Simulation summary

* KSi (I4₁/acd): r²SCAN volume 30 Å³ per atom [experiment: KSi (P-43n): volume = 31.40 Å³/atom (293 K, diffraction)]
* Mg2Cd2TeSe3 (C2), temperature: 300, mass of: Mg, mass: 65.4: Boltzmann equation in r2SCAN+rVV10, with Mg's mass set to 65.4 mean lattice thermal conductivity at 300 K by the Boltzmann equation in r2SCAN, with one element's mass changed 4.45 W/(m K), lattice thermal conductivity in its best direction at 300 K by the Boltzmann equation in r2SCAN, with one element's mass changed 4.70 W/(m K), lattice thermal conductivity in its worst direction at 300 K by the Boltzmann equation in r2SCAN, with one element's mass changed 4.31 W/(m K), ratio of the best direction's lattice thermal conductivity to the worst's at 300 K by the Boltzmann equation in r2SCAN, with one element's mass changed 1.09, mean lattice thermal conductivity with one isotope of each element at 300 K by the Boltzmann equation in r2SCAN, with one element's mass changed 4.52 W/(m K), mean width of the phonons, as a share of their frequency, at 300 K by the Boltzmann equation in r2SCAN, with one element's mass changed 1.69 %
* BiScO₄ (P2/c): HSE theoretical least direct gap 2.63 eV
* PmSe (P6₃/mmc): r2SCAN+rVV10 volume 26 Å³ per atom